Relaxed structures from a DFT study of interstitial Cu in MgO (Fm-3m)

They can include metastable forms, forms that only their symmetry keeps from distorting, and reference structures, such as a clean host or a free molecule. Many lattices were held, and may come from another functional.

A supercell with the defect (1 Cu, 32 Mg and 32 O atoms, charge +2, net moment 1 μB), relaxed in r2SCAN:
65
Lattice="0 8.3859 0 -8.3859 0 0 0 0 8.3859" pbc="T T T"
Mg -4.158 0.019 0.006
O -2.171 0.017 0.017
Mg -6.27 2.133 0.006
O -4.19 2.101 0.004
Mg -2.166 2.167 0.004
O -0.016 2.171 0.017
O -6.273 4.121 0.016
Mg -4.127 4.127 0.005
O -2.1 4.191 0.004
Mg -0.018 4.158 0.006
O -4.121 6.273 0.016
Mg -2.132 6.271 0.006
Mg -0.331 0.331 0.226
Mg -5.966 5.966 0.212
Mg -6.279 0.011 2.12
O -0.008 0.008 2.106
O -6.298 2.088 2.107
Mg -4.193 2.099 2.111
O -2.09 2.09 2.099
O -8.378 4.204 2.106
O -4.199 4.2 2.1
Mg -2.098 4.193 2.11
O -6.283 6.283 2.1
O -2.087 6.299 2.107
Mg -0.01 6.28 2.121
O -4.204 8.379 2.106
Mg -2.151 0.001 2.158
Mg -0.001 2.151 2.157
Mg -6.288 4.143 2.154
Mg -4.143 6.289 2.154
Mg -4.167 0.007 4.177
Mg -0.005 0.006 4.176
O -8.381 2.084 4.21
Mg -6.282 2.123 4.177
O -4.194 2.095 4.198
Mg -2.101 2.101 4.202
O -6.294 4.206 4.209
Mg -4.189 4.189 4.201
O -2.094 4.195 4.197
Mg -0.006 4.168 4.177
O -8.382 6.293 4.169
Mg -6.284 6.284 4.175
O -4.206 6.295 4.209
Mg -2.122 6.283 4.177
O -6.293 8.383 4.169
O -2.084 8.382 4.21
Mg -6.129 0.156 6.109
Mg -0.155 6.13 6.109
O -4.172 0.005 6.276
Mg -2.122 0.005 6.285
O -0.004 0.004 6.345
O -6.285 2.116 6.276
Mg -4.169 2.121 6.284
O -2.091 2.092 6.302
Mg -0.004 2.123 6.285
Mg -6.284 4.168 6.284
O -4.198 4.199 6.301
Mg -2.12 4.17 6.283
O -0.004 4.172 6.276
O -6.287 6.288 6.348
Mg -4.167 6.285 6.284
O -2.115 6.285 6.276
Cu -7.346 7.348 7.658
O -6.168 0.121 8.376
O -0.12 6.169 8.376

A supercell with the defect (1 Cu, 108 Mg and 108 O atoms, charge +2, net moment 1 μB), relaxed in r2SCAN:
217
Lattice="0 12.5789 0 -12.5789 0 0 0 0 12.5789" pbc="T T T"
Mg -8.298 0.026 -0.001
O -6.276 0.007 0
Mg -4.236 0.014 0.006
O -2.215 0.023 0.012
Mg -6.283 2.119 0.003
O -4.221 2.119 0.002
Mg -10.456 2.184 -0.001
O -0.023 2.215 0.012
O -10.476 4.207 0
Mg -8.364 4.2 0.003
O -6.285 4.198 0.001
Mg -4.216 4.216 0.003
O -2.118 4.221 0.002
Mg -0.014 4.236 0.006
Mg -10.468 6.247 0.006
O -8.364 6.261 0.002
Mg -6.266 6.267 0.002
O -4.197 6.285 0.001
Mg -2.119 6.283 0.003
O -0.006 6.276 0
O -10.459 8.267 0.012
Mg -0.026 8.299 -0.001
O -6.261 8.364 0.001
Mg -4.199 8.364 0.003
O -8.267 10.46 0.012
Mg -6.247 10.469 0.005
O -4.206 10.476 0
Mg -2.184 10.457 -0.001
Mg -0.385 0.385 0.182
Mg -10.097 10.097 0.183
Mg -10.463 0.019 2.111
Mg -6.279 0.01 2.113
O -4.213 0.004 2.112
O -0.012 0.012 2.065
O -10.489 2.102 2.091
Mg -8.375 2.108 2.102
O -6.292 2.099 2.103
Mg -4.211 2.11 2.113
O -2.095 2.095 2.085
Mg -10.474 4.204 2.113
O -8.384 4.191 2.103
Mg -6.288 4.195 2.109
O -4.195 4.195 2.103
Mg -2.109 4.212 2.113
O -0.003 4.213 2.112
O -10.479 6.27 2.112
Mg -8.373 6.271 2.113
O -6.288 6.288 2.103
Mg -4.195 6.288 2.109
O -2.098 6.292 2.103
Mg -0.009 6.279 2.113
O -12.573 8.381 2.091
O -8.387 8.387 2.085
Mg -6.271 8.373 2.112
O -4.191 8.385 2.103
Mg -2.108 8.375 2.102
O -10.471 10.471 2.065
O -6.27 10.48 2.112
Mg -4.204 10.474 2.113
O -2.102 10.489 2.091
Mg -0.019 10.463 2.111
O -8.381 12.573 2.091
Mg -12.575 2.179 2.156
Mg -10.486 8.304 2.155
Mg -8.304 10.486 2.156
Mg -2.179 12.575 2.155
Mg -8.379 0.007 4.202
O -6.293 -0.001 4.2
Mg -4.207 0.004 4.211
O -2.096 0.001 4.196
Mg -0.005 0.005 4.199
Mg -10.476 2.104 4.202
O -8.39 2.093 4.193
Mg -6.29 2.102 4.201
O -4.192 2.096 4.197
Mg -2.105 2.106 4.205
O -0.001 2.097 4.196
O -10.484 4.19 4.2
Mg -8.381 4.193 4.201
O -6.29 4.193 4.198
Mg -4.196 4.197 4.202
O -2.096 4.192 4.197
Mg -0.003 4.207 4.211
Mg -10.479 6.276 4.211
O -8.387 6.291 4.197
Mg -6.286 6.287 4.202
O -4.193 6.291 4.198
Mg -2.102 6.29 4.201
O 0.001 6.294 4.2
O -10.482 8.386 4.196
Mg -8.377 8.378 4.204
O -6.291 8.387 4.197
Mg -4.193 8.381 4.201
O -2.093 8.39 4.193
Mg -0.007 8.379 4.201
O -12.574 10.488 4.176
Mg -10.478 10.478 4.199
O -8.386 10.482 4.196
Mg -6.276 10.48 4.211
O -4.189 10.484 4.2
Mg -2.104 10.476 4.201
O -10.488 12.574 4.176
Mg -10.48 0.003 6.274
Mg -6.285 0.003 6.286
O -4.188 0 6.293
Mg -2.1 0.004 6.286
O -10.485 2.092 6.287
Mg -8.38 2.102 6.285
O -6.29 2.096 6.29
Mg -4.194 2.101 6.291
O -2.092 2.092 6.295
Mg -0.004 2.101 6.286
Mg -10.48 4.198 6.286
O -8.387 4.193 6.29
Mg -6.288 4.195 6.289
O -4.192 4.192 6.291
Mg -2.101 4.194 6.291
O 0 4.188 6.293
O -10.483 6.295 6.293
Mg -8.381 6.289 6.291
O -6.291 6.291 6.291
Mg -4.195 6.288 6.289
O -2.095 6.29 6.29
Mg -0.003 6.285 6.286
O -12.576 8.39 6.287
Mg -10.479 8.382 6.286
O -8.391 8.391 6.295
Mg -6.289 8.382 6.291
O -4.193 8.387 6.29
Mg -2.102 8.381 6.285
O -10.485 10.485 6.286
Mg -8.382 10.479 6.286
O -6.294 10.483 6.293
Mg -4.197 10.48 6.286
O -2.092 10.486 6.287
Mg -0.003 10.48 6.274
O -12.577 12.577 6.286
O -8.39 12.576 6.287
Mg -8.35 0.005 8.352
O -6.286 -0.001 8.377
Mg -4.201 0.004 8.376
Mg -0.005 0.005 8.351
O -12.575 2.079 8.404
Mg -10.478 2.133 8.352
O -8.389 2.094 8.384
Mg -6.284 2.104 8.376
O -4.189 2.094 8.386
Mg -2.102 2.102 8.384
O -10.484 4.196 8.377
Mg -8.379 4.198 8.376
O -6.289 4.193 8.382
Mg -4.195 4.195 8.379
O -2.094 4.189 8.386
Mg -0.004 4.201 8.376
Mg -10.479 6.282 8.376
O -8.388 6.294 8.386
Mg -6.288 6.288 8.379
O -4.193 6.289 8.382
Mg -2.104 6.284 8.376
O 0.001 6.286 8.377
Mg -0.005 8.35 8.352
O -10.487 8.404 8.404
Mg -8.381 8.381 8.384
O -6.294 8.388 8.386
Mg -4.198 8.379 8.376
O -2.094 8.389 8.384
O -12.575 10.486 8.379
Mg -10.478 10.478 8.352
O -8.404 10.487 8.404
Mg -6.282 10.479 8.376
O -4.196 10.484 8.377
Mg -2.132 10.478 8.352
O -10.486 12.575 8.379
O -2.079 12.575 8.404
Mg -10.334 0.149 10.341
Mg -0.148 10.334 10.341
O -8.353 0.005 10.468
Mg -6.271 0.008 10.467
O -4.205 0.003 10.476
Mg -2.156 0.003 10.477
O -10.478 2.13 10.468
Mg -8.347 2.136 10.475
O -6.285 2.103 10.476
Mg -4.21 2.108 10.47
O -2.094 2.094 10.499
Mg -0.003 2.156 10.476
Mg -10.474 4.211 10.467
O -8.38 4.198 10.476
Mg -6.282 4.2 10.473
O -4.194 4.194 10.478
Mg -2.108 4.21 10.47
O -0.003 4.205 10.476
O -10.48 6.277 10.475
Mg -8.374 6.273 10.47
O -6.289 6.289 10.478
Mg -4.2 6.283 10.472
O -2.102 6.285 10.475
Mg -0.008 6.271 10.466
Mg -10.479 8.326 10.477
Mg -2.136 8.347 10.475
O -8.389 8.389 10.499
Mg -6.273 8.374 10.47
O -4.198 8.38 10.475
O -0.005 8.353 10.468
Mg -8.327 10.479 10.476
O -6.277 10.48 10.476
Mg -4.211 10.474 10.466
O -2.129 10.478 10.468
O -10.487 10.487 10.6
O -12.575 12.575 10.6
Cu -11.529 11.531 11.992
O -10.324 0.159 12.551
O -8.364 2.119 12.575
Mg -2.211 2.211 12.577
Mg -8.272 8.272 12.577
O -2.118 8.364 12.575
O -0.157 10.325 12.551

A supercell with the defect (1 Cu, 32 Mg and 32 O atoms, charge +2, net moment 1 μB), relaxed in HSE06 with r2SCAN's correction to the forces for the k-mesh:
65
Lattice="0 8.3936 0 -8.3936 0 0 0 0 8.3936" pbc="T T T"
Mg -4.164 0.021 0.007
O -2.176 0.018 0.014
Mg -6.277 2.132 0.006
O -4.194 2.102 0.003
Mg -2.169 2.169 0.004
O -0.017 2.176 0.014
O -6.28 4.118 0.016
Mg -4.123 4.123 0.003
O -2.101 4.195 0.003
Mg -0.019 4.164 0.005
O -4.117 6.28 0.016
Mg -2.132 6.278 0.005
Mg -0.335 0.336 0.203
Mg -5.946 5.947 0.231
Mg -6.284 0.013 2.12
O -0.006 0.007 2.091
O -6.304 2.089 2.109
Mg -4.197 2.099 2.113
O -2.093 2.094 2.1
O -8.386 4.208 2.11
O -4.206 4.207 2.099
Mg -2.099 4.197 2.113
O -6.29 6.29 2.101
O -2.088 6.304 2.109
Mg -0.012 6.286 2.12
O -4.207 8.386 2.11
Mg -2.152 0.003 2.156
Mg -0.001 2.151 2.156
Mg -6.297 4.139 2.163
Mg -4.139 6.298 2.162
Mg -4.17 0.009 4.18
Mg -0.007 0.007 4.179
O -8.39 2.085 4.212
Mg -6.289 2.127 4.18
O -4.199 2.099 4.201
Mg -2.103 2.104 4.204
O -6.301 4.214 4.215
Mg -4.194 4.194 4.205
O -2.098 4.2 4.201
Mg -0.008 4.172 4.181
O -8.389 6.303 4.175
Mg -6.292 6.292 4.179
O -4.213 6.301 4.215
Mg -2.126 6.291 4.18
O -6.303 8.39 4.175
O -2.084 8.391 4.212
Mg -6.141 0.165 6.115
Mg -0.165 6.142 6.116
O -4.18 0.006 6.28
Mg -2.126 0.006 6.289
O -6.292 2.122 6.279
Mg -4.173 2.124 6.288
O -2.093 2.094 6.306
Mg -0.005 2.127 6.29
Mg -6.293 4.171 6.291
O -4.204 4.205 6.307
Mg -2.123 4.174 6.288
O -0.006 4.18 6.279
Mg -4.17 6.294 6.291
O -2.121 6.293 6.279
O -6.297 6.297 6.373
O -8.392 8.393 6.377
Cu -7.326 7.326 7.681
O -6.176 0.12 8.376
O -0.121 6.177 8.375

A supercell with the defect (1 Cu, 32 Mg and 32 O atoms, charge +2, net moment 1 μB), relaxed in PBEsol with r2SCAN's correction to the forces for the k-mesh:
65
Lattice="0 8.4158 0 -8.4158 0 0 0 0 8.4158" pbc="T T T"
Mg -4.175 0.017 0.004
O -2.177 0.017 0.016
Mg -6.296 2.138 0.004
O -4.206 2.107 0.004
Mg -2.17 2.171 0.005
O -0.016 2.177 0.016
O -6.296 4.136 0.017
Mg -4.141 4.142 0.004
O -2.107 4.206 0.004
Mg -0.017 4.176 0.007
O -4.135 6.297 0.016
Mg -2.137 6.296 0.006
Mg -0.319 0.32 0.221
Mg -5.989 5.99 0.228
Mg -6.306 0.007 2.126
O -0.008 0.009 2.117
O -6.32 2.093 2.113
Mg -4.207 2.105 2.117
O -2.098 2.098 2.108
O -8.408 4.219 2.113
O -4.215 4.215 2.107
Mg -2.105 4.208 2.117
O -6.304 6.304 2.12
O -2.093 6.321 2.113
Mg -0.008 6.305 2.127
O -4.219 8.408 2.113
Mg -2.156 0.002 2.162
Mg -0.003 2.157 2.163
Mg -6.311 4.156 2.164
Mg -4.155 6.311 2.165
O -6.314 -0.001 4.182
Mg -4.182 0.008 4.192
Mg -0.005 0.007 4.193
O -8.412 2.094 4.225
Mg -6.306 2.131 4.192
O -4.21 2.103 4.212
Mg -2.108 2.109 4.217
O -6.317 4.22 4.225
Mg -4.204 4.205 4.218
O -2.103 4.211 4.213
Mg -0.007 4.183 4.191
O -8.414 6.316 4.181
Mg -6.306 6.308 4.193
O -4.219 6.317 4.225
Mg -2.13 6.306 4.191
O -2.093 8.412 4.225
Mg -6.155 0.161 6.128
Mg -0.16 6.156 6.127
O -4.188 0.006 6.3
Mg -2.128 0.006 6.31
O -6.308 2.127 6.3
Mg -4.183 2.13 6.307
O -2.099 2.1 6.323
Mg -0.005 2.129 6.309
Mg -6.308 4.185 6.31
O -4.214 4.214 6.324
Mg -2.129 4.184 6.308
O -0.005 4.19 6.3
Mg -4.184 6.309 6.309
O -2.125 6.309 6.3
O -0.007 0.008 6.36
O -6.305 6.306 6.358
Cu -7.36 7.36 7.665
O -6.194 0.119 8.409
O -0.118 6.196 8.411
